Calculated properties

| Compound | Symmetry | System | measured | Functional | Remark | Result |
|---|---|---|---|---|---|---|
| BiC$_{3}$InN$_{6}$ | No. 161 | - | - | DFT (PBEsol) | - | heat of formation 0.12 eV atom⁻¹ |
| MoSe$_{9}$W$_{2}$ | No. 164 | - | - | DFT (PBEsol) | - | volume per atom 29.2 Å³/atom |
| Co2CuAl | P4/mmm | - | - | revPBE | - | average DOS within approximately ±0.2 eV of the Fermi level 1.276 states/eV per atom; spin polarization near the Fermi level -72.12 %; max. atomic spin moment m$_{s}$ 0.685 μB |
| Ag$_{5}$Eu | No. 191 | (0001) plane strained biaxially by -1% | - | DFT (PBE) | - | perpendicular strain ε$_{⊥}$ along the (0001) normal 0.827 % |
| β-Ga$_{2}$O$_{3}$ | - | - | volume = 10.44 Å³/atom (273 K, diffraction) | DFT (PBEsol) | - | volume per atom 10.6 Å³/atom |
| spinel In$_{2}$O$_{4}$Zn | - | (001) plane strained biaxially by +0.5% | - | DFT (PBE) | - | strain energy 0.318 meV atom⁻¹; mean in-plane stress σ$_{∥}$ (positive = tensile) 0.919 GPa |
| Be$_{3}$Cd$_{2}$S$_{4}$Te | No. 160 | - | - | PET-OMat-S (machine-learned potential) | without LO-TO splitting | highest phonon wavenumber at q = 0 (without LO–TO splitting) 605 1/cm |
| Cu3IBr2 | P-3m1 | - | - | MACE-MPA-0 (machine-learned potential) | - | heat of formation -0.13 eV atom⁻¹ |
| hexagonal InGaO3 | P63/mmc | - | - | DFT-LDA | - | CBM effective mass 0.21 m_0 |
| C$_{3}$GeSi$_{3}$Sn | No. 160 | under uniaxial strain of -0.5% in the [1$\bar{1}$00] direction | - | DFT (PBEsol) | - | volume per atom 13.8 Å³/atom |
| GeSiW | No. 8 | - | - | PET-OMat-S (machine-learned potential) | - | minimum optical phonon frequency ω$_{min}$ at the Γ point (imaginary modes negative) 86.91 1/cm |
| HfNb$_{2}$O$_{9}$Pb$_{3}$ | No. 65 | - | - | SCAN | doubtful: it includes the strain energy of another functional's geometry | heat of formation -2.34 eV atom⁻¹ |
| NZr | No. 225 | same cell size and shape as TiN | unstrained NZr (cubic rocksalt, Fm-3m): bulk modulus = 249 GPa | DFT (PBEsol) | - | bulk modulus B 648 GPa |
| In$_{2}$K$_{4}$Ni$_{7}$ | No. 166 | - | - | DFT (PBE) | - | heat of formation 0.38 eV atom⁻¹ |
| CoNiRu | No. 12 | - | - | r2SCAN meta-GGA | - | a 9.306 angstrom; b lattice parameter 2.628 angstrom; c-axis length 6.012 angstrom; crystal density 10.26 g/cm3; nearest-neighbor distance averaged over all atoms 2.472 angstrom; lattice angle β of the conventional cell 105.6 degrees |
| HfO$_{4}$W | No. 31 | (001) plane strained biaxially by +1.2% | - | r2SCAN meta-GGA | - | average DOS within approximately ±0.4 eV of the Fermi level 0.382 states/eV per atom |